First-principles data

compound	symmetry	system	measured	functional	remark	result
W<sub>5</sub>Ge<sub>3</sub>	I4/mcm	-3% biaxial strain in the (001) plane	-	r²SCAN	-	density of states N(E) averaged over approximately E<sub>F</sub> ± 0.4 eV 0.609 states/eV per atom; strain energy 41.62 meV atom⁻¹; average in-plane stress (σ<sub>xx</sub> + σ<sub>yy</sub>)/2 (tensile > 0) -14.58 GPa
GeTe5	Cmcm	-	-	r2SCAN+rVV10	-	E<sub>f</sub> 0.20 eV per atom
1T-PtS2	P-3m1	+2.25% shear strain between [11-20] and [0001]	-	HSE06+D3	-	nearest-neighbor distance averaged over all atoms 2.369 Å; minimum distance from S to its nearest neighbors 2.369 Å; maximum first-shell S–neighbour separation r<sub>max</sub> 2.372 Å
Cd<sub>4</sub>BeMgS<sub>6</sub>	Cm	on the lattice of MgBeHg4S6	-	HSE06	-	calculated smallest direct gap 2.869 eV; reciprocal of the direction-averaged inverse hole effective mass 0.540 m_e
KNaBi2Ti4O12	Amm2	-	-	HSE06	-	calculated E<sub>g</sub> 4.02 eV
Ba3SnO5	P-43m	-	-	MACE-MPA-0 (machine-learned potential)	without LO-TO splitting	ω<sub>max</sub>(Γ) 625 1/cm
C<sub>22</sub>H<sub>12</sub>O<sub>2</sub>	P1	-	-	HSE06+D3(BJ)	-	calculated E<sub>g</sub> 2.03 eV
molybdenum phosphide (MoP)	P-6m2	-2% biaxial strain in the (11-20) plane	unstrained MoP (P-6m2): band gap = 0 eV (a metal, no gap)	MS1	-	calculated E<sub>g</sub> 0.00 eV
Al<sub>2</sub>Sc<sub>2</sub>Y<sub>3</sub>N<sub>7</sub>	I4/mmm	-	-	PET-OMat-S+D3(BJ) (machine-learned potential)	-	atomic volume 12.1 Å^3/atom
rhombohedral molybdenum disulfide	-	+6.75% shear strain between [11-20] and [0001]	MoS2 (P63/mmc): electron mass = 0.85 m_e (approximate, electron-doped surface layer, density of order 1e13 cm-2, ARPES)	TASK	doubtful	average electron effective mass 0.62 m_e
InZnAgPd	F-43m	-	-	HSE06	-	density of states N(E) averaged over approximately E<sub>F</sub> ± 0.2 eV 0.241 states/eV per atom; average electron speed at the Fermi level 14.54 10⁵ m/s; Hill shear modulus 23.63 GPa; Hill Young's modulus E<sub>H</sub> 66.10 GPa; elastic stiffness constant C<sub>11</sub> 118.9 GPa; elastic stiffness constant C<sub>12</sub> 103.9 GPa
Sn<sub>2</sub>W	Fddd	on the lattice of CrSn2	-	r²SCAN	-	calculated E<sub>g</sub> 0.00 eV
MoV<sub>3</sub>Ti<sub>2</sub>	R-3m	-	-	LDA	-	density of states N(E) averaged over approximately E<sub>F</sub> ± 0.2 eV 1.518 states/eV per atom
ZnFeSr<sub>2</sub>O<sub>6</sub>	Fm-3m	at 3 GPa	-	HSE06	-	calculated E<sub>g</sub> 0.00 eV
GaNi<sub>6</sub>Ca<sub>2</sub>C	R-3m	-	-	MACE-MPA-0 (machine-learned potential)	-	atomic volume 14.4 Å^3/atom
zirconium germanate (ZrGeO<sub>4</sub>)	R-3m	on the lattice of ZrTiO4	-	r²SCAN	-	calculated E<sub>g</sub> 2.02 eV